We ran PBE on rhombohedral SiBCP (R3m) and found that its mass per unit volume is 3.05 g cm⁻³ and its cohesive energy Ec is 5.73 eV per atom. Experiment gives MnO2 (rutile, P42/mnm) an ordered moment of 2.34 μB (for Mn, neutron scattering). We ran r2SCAN on orthorhombic MnO2 (Pbcn) and found that its largest site-resolved magnetic moment is 2.40 μB, its magnetization is 0.00 T and its FM stabilisation energy against the most favourable competing order is -46 meV per magnetic atom. When triclinic Na4FeO5 (P-1) is calculated with r²SCAN+U, the heat of formation is -1.4 eV per atom. When tetragonal AgAlSi2S6 (P-4n2) is calculated with PBE, the net spin moment is 0.0 μ_B/atom. When orthorhombic PdSn3 (Cmce) is calculated with r2SCAN, the shear modulus of elasticity is 30 GPa and the Young modulus is 79 GPa. We ran PBE on orthorhombic SrPdTl2 (Cmcm) and found that its heat of formation is -0.4 eV per atom. When tetragonal AuGaCl4 (P-42c) is calculated with HSE06, the theoretical energy gap is 3.5 eV. We ran r2SCAN on tetragonal GdPd6Ag (P4/mmm) and found that its mass per unit volume is 11.39 g cm⁻³, its energy relative to competing phases is 23 meV per atom and its density of states at the Fermi energy is 0.82 per eV per atom. When tetragonal PdF4 (I4_1md) is calculated with HSE06, the theoretical smallest valence-to-conduction band separation at the same k-point is 2.98 eV. When trigonal Ba2NH (P-3m1) is calculated with r²SCAN+rVV10, the theoretical energy gap is 1.8 eV. We ran r2SCAN on monoclinic GdOF (C2/m) and found that its theoretical smallest valence-to-conduction band separation at the same k-point is 4.20 eV. When tetragonal NaFe4As2 (P4_2/mnm) is calculated with r2SCAN, the mass per unit volume is 6.09 g cm⁻³, the energy relative to competing phases is 95 meV per atom, the cohesive energy Ec is 3.76 eV per atom and the density of states at the Fermi energy is 0.10 per eV per atom. When Sr2Nb5O9 (P4/mmm) is measured, the volume is 12.90 Å³/atom (293 K, diffraction). We ran PBE on tetragonal Sr2Nb5O9 (P4/mmm) and found that its mean atomic volume is 13 Å³ per atom. We ran HSE06 on rhombohedral NaMn2AlO6 (R3) and found that its theoretical energy gap is 2.9 eV. When Co3Be3BP2 (P-62m) is calculated with r2SCAN, the theoretical energy gap is 0.0 eV. We ran r2SCAN on monoclinic Li5Ta2S7 (Cm) (no spin) and found that its mass per unit volume is 4.07 g cm⁻³, its cohesive energy Ec is 4.47 eV per atom and its density of states at the Fermi energy is 0.098 per eV per atom.